Calculated properties

Task: estimate the GW (G0W0@PBE) result for Li2ZrN2 (P-3m1).
Answer: calculated electronic band gap 2.54 eV

Q: What does SCAN give for MoRe₂O₉ (molybdenum rhenium oxide) (P4/mmm, tetragonal) (remark: doubtful: it includes the strain energy of another functional's geometry)?
A: The formation energy from the elements is -1.79 eV per atom.

Q: What does PBEsol give for NbSiC₂ (P6₃mc, hexagonal) (at 20 GPa)?
A: The lowest optical phonon frequency at Γ (imaginary shown as negative) is 78.24 cm-1.

Task: estimate the MACE-MPA-0 (machine-learned potential) result for PbSnSe₂ (lead tin selenide) (R3̄m, rhombohedral).
Answer: lowest optical phonon frequency at Γ (imaginary shown as negative) 37.27 cm-1

Q: What does PBE give for orthorhombic BaI₂?
A: The length of lattice vector a is 8.990 Å, the unit-cell edge length b is 5.443 Å, the c is 10.87 Å, the density ρ is 4.885 g/cm3, the mean nearest-neighbor separation is 3.552 Å and the minimum first-shell distance around I is 3.534 Å.
In the lab, it shows a = 8.922, b = 5.304, c = 10.695 Å (quoted from Brackett et al., on the paper's own axes) and a density of 5.15 g/cm³ (orthorhombic, 298 K).

Task: estimate the PBEsol result for a 2D slab of SnS (tin sulfide) (uniaxially strained by +0.8% along a shortest lattice vector).
Answer: calculated direct gap E_g,dir 1.261 eV

Task: estimate the PBEsol result for CuRuRhNiAl4 (Pmm2) (+0.75% shear strain between [100] and [010]).
Answer: calculated electronic band gap 0.00 eV

Q: What does PW91 give for NbSnS₄ (niobium tin sulfide) (Cmmm, orthorhombic)?
A: The mean density of states in a window of roughly ±0.2 eV centred on E_F is 0.352 states/eV per atom.

Task: estimate the PBE+U result for KLaV₂O₇ (potassium lanthanum vanadium oxide) (P4/mmm, tetragonal).
Answer: total magnetic moment per atom 0.00 μB per atom

Task: estimate the PBE+D3(BJ) result for TiS2 (P-3m1) (on the lattice of TiSe2).
Answer: calculated direct gap E_g,dir 0.481 eV

Task: estimate the PBE result for La4Se3S2O2 (Amm2) (at 0.5 GPa).
Answer: maximum distance from S to its first-shell neighbors 2.755 Å and relative volume variation -1.374 %

Q: What does MACE-MPA-0 (machine-learned potential) give for HfNb₅N₆ (hafnium niobium nitride) (C2/m, monoclinic) ([100] axis strained by -3.6%, remaining dimensions unchanged)?
A: The E_strain is 21.73 meV/atom and the applied uniaxial stress (σ > 0 for tension) is -17.99 GPa.

Q: What does AM05 give for the Ni-Ag-Bi compound Ni₃AgBi (P6̄m2, hexagonal) (keeping the Ni₃InBi lattice)?
A: The mean density of states in a window of roughly ±0.2 eV centred on E_F is 0.764 states/eV per atom.

Q: What does WC give for Cr2O3 (R-3c) (+1% biaxial strain in the (10-10) plane)?
A: The total magnetic moment per atom is 0.00 μB per atom.

Task: estimate the PBE result for tetragonal WSi₂ (I4/mmm, tetragonal) ((001) in-plane biaxial strain of -3.6%, no out-of-plane cell relaxation) (remark: without LO-TO splitting).
Answer: highest optical phonon frequency at Γ 457 cm-1
Experimentally, WSi2 (I4/mmm) has a highest zone-centre phonon of 450 cm⁻¹ (film, Raman scattering).

Task: estimate the LDA result for BiAl3O6 (Cm).
Answer: hole effective mass m_h* harmonically averaged over directions 1.653 m_0